DFT results

## AgBC4N4 (P-43m), Zn substituting for B, 1 in 4
r2SCAN meta-GGA results
lattice constant a: 5.835 Å
mean distance from the doped site to its 4 nearest neighbours: 1.987 Å
change in volume per atom: 4.816 %

## BeSeTe3Zn3 (Cm)
HSE06 hybrid DFT results
lattice constant a: 15.43 Å
lattice constant b: 4.172 Å
lattice constant c: 7.229 Å

## Ag6As5Ba2 (I4/mmm)
DFT (PBEsol) results
lattice constant a: 4.513 Å
lattice constant c: 27.83 Å
density: 7.598 g/cm³
mean distance to the nearest neighbour: 2.749 Å
shortest distance between two atoms: 2.520 Å

## Ru3CoNi2Al6 (Amm2)
r2SCAN meta-GGA results
lattice constant a: 2.969 Å
lattice constant b: 5.871 Å
lattice constant c: 17.21 Å

## BaZnSi (P63/mmc)
r2SCAN meta-GGA results
lattice constant a: 4.350 Å
lattice constant c: 9.848 Å
experiment: a = 4.387, c = 9.683 Å (diffraction)

## AgRh3Pt5 (Fmm2)
r2SCAN meta-GGA results
lattice constant a: 3.922 Å
lattice constant b: 11.75 Å
lattice constant c: 11.68 Å
density: 17.18 g/cm³
mean distance to the nearest neighbour: 2.724 Å
mean distance from Pt to its 12 nearest neighbours: 2.768 Å

## La4Ti3O12 (R-3), Cd substituting for La (6-fold site), 1 in 8
r2SCAN meta-GGA results
lattice constant a: 5.542 Å
lattice constant c: 26.32 Å
mean distance from the doped site to its 6 nearest neighbours: 2.365 Å
change in volume per atom: -0.310 %

## Ca2CuP2Pd (P-6m2), Ag_Pd, 1-in-4 replacement
r2SCAN meta-GGA results
lattice constant a: 4.067 Å
lattice constant c: 8.088 Å
mean distance from the doped site to its 3 nearest neighbours: 2.410 Å
change in volume per atom: 0.655 %